compound; symmetry; case; method; remark; result; experiment
Li2MgMn3O8; R-3m; -; DFT (r2SCAN); -; largest local magnetic moment (spin contribution) 2.573 μ_B; Li2MgMn3O8 (cation-ordered cubic spinel, P4332): ordered moment 3 μB (powder, for Mn, 1.8 K, SQUID magnetisation isotherm up to 7 T)
ordered Cs0.25K0.25Na0.5; P4/mmm; -; MACE-MPA-0 (machine-learned potential); -; formation enthalpy 0.03 eV per atom; -
Pb4Se5Sn (11-20) surface; R-3m; thickness t = 4.3 Å; DFT (PBEsol); -; ionisation energy 4.66 eV; -
MoSeTe; P-3m1; biaxially strained by +1.2% in the ordered crystal's own (0001) plane; rev-vdW-DF2; -; "length of lattice vector a 3.459 angstrom; unit-cell parameter c 13.48 angstrom"; -
Fe5Mn (100) surface; P2/m; thickness t = 4.8 Å; DFT (r2SCAN); doubtful; "electronic DOS in a window of about ±0.2 eV centered on the Fermi energy 0.847 states/eV per atom; degree of spin polarisation around EF -33.39 %; largest local magnetic moment (spin contribution) 2.992 μ_B"; -
ω-Zr; P6/mmm; neutral Zr vacancy (14-fold site), 36-atom cell, from the pure elements; rev-vdW-DF2; doubtful: it includes the strain energy of another functional's geometry; E_f 3.16 eV; -
Ga4AlSb5; R3m; -; PET-MAD-S 1.6 (machine-learned potential); -; lowest optical phonon frequency at Γ (imaginary shown as negative) 32.63 1/cm; -
Fe2Co2PtNi; Amm2; (010) surface, 7.3 Å film; DFT (PBEsol); -; magnetic moment 1.70 Bohr magnetons per atom; -
BiBr3; C2/m; nanosheet, 1-layer-thick film; HSE06@PBE; -; electron affinity χ 3.94 eV; -
F4NaY; R-3m; point defect Sc_{Y}, substitution level 1/4; DFT-LDA; -; substitutional energy 0.84 eV; -
B2FeNi (100) surface; Pmn2_1; thickness t = 6.1 Å; DFT (PBEsol); doubtful; surface energy per unit area 3.39 J/m²; -
alpha-quartz SiO2; P3221; (0001) surface, 7.3 Å film; TPSS; -; ionisation energy 8.55 eV; SiO2 (amorphous): ionisation energy 9.4 eV
RhSi; P2_1/c; -; DFT (PBE); -; mean atomic volume 13.4 Å^3/atom; volume 13.04 Å³/atom (diffraction)
6H-SiC; P63mc; neutral C vacancy (site 3 of 3), 48-atom cell; PBE0@PBE; -; theoretical largest eigenvalue gap in the neighborhood of the Fermi level 1.084 eV; undoped SiC (6H, P63mc): band gap 2.86 eV (298 K, indirect)
CdH2SnSr (11-20) surface; P3m1; thickness t = 7.1 Å; DFT (PBEsol); -; surface energy per unit area 0.61 J/m²; -
W; -; (001) surface slab, ca. 14 Å thick, outermost tungsten exchanged for gold; DFT (PBEsol); -; work function φ 5.11 eV; -